ZnIn2O2Se2 (C2, #5)
functional: r2SCAN meta-GGA
volume per atom: 21.5 Å3/atom

HfZrS3Se (Pm, #6), uniaxially strained by +2% along [001], zero transverse strain
functional: WC
computed band gap: 0.77 eV

ScAgCd2 (Fm-3m, #225), constrained to the ScAgZn2 lattice
functional: DFT (PBEsol)
lowest zone-center optical phonon frequency (negative if imaginary): 164.1 cm^-1

TaMnFeSn (F-43m)
functional: r2SCAN meta-GGA
ΔEf: 0.08 eV atom⁻¹

Ba2Sr2AsBiO (Imm2, #44)
functional: vdW-DF3-opt2
harmonic average of the effective mass of holes over crystal directions: 0.246 m0
Voigt–Reuss–Hill shear modulus: 21.89 GPa
E_VRH: 55.24 GPa
maximum phonon frequency at Γ (simulation cell): 305.4 cm^-1
Poisson's ratio νH in the Hill approximation: 0.262
polycrystalline longitudinal sound velocity: 3.512 km s⁻¹

CaBeSbH (P3m1)
functional: DFT (PBEsol)
ΔEf: -0.60 eV atom⁻¹

FeRhCoSi (F-43m, #216)
functional: r2SCAN meta-GGA
volume per atom: 12.2 Å3/atom

NiGa2Se4 (P-42m, #111)
functional: DFT (PBEsol)
volume per atom: 22.4 Å3/atom

CsLiSnBr4Cl2 (C2, #5), (001) biaxial strain, ε∥ = -3%, ε⊥ = 0
functional: r2SCAN meta-GGA
remark: without LO-TO splitting
highest phonon wavenumber at q = 0 (without LO–TO splitting): 310 cm^-1

Al5As4Sb (Imm2, #44)
functional: r2SCAN+D3(BJ)-ATM
CBM effective mass: 0.32 m0

CoPt2Ni2 (I4mm, #107)
functional: HSE06 hybrid DFT
computed band gap: 0.00 eV

zinc-blende InSb (F-43m, #216), +2% [110] uniaxial strain
functional: DFT (PBEsol)
volume per atom: 34.9 Å3/atom
experimental value: unstrained InSb (F-43m): volume = 33.85 Å³/atom (diffraction)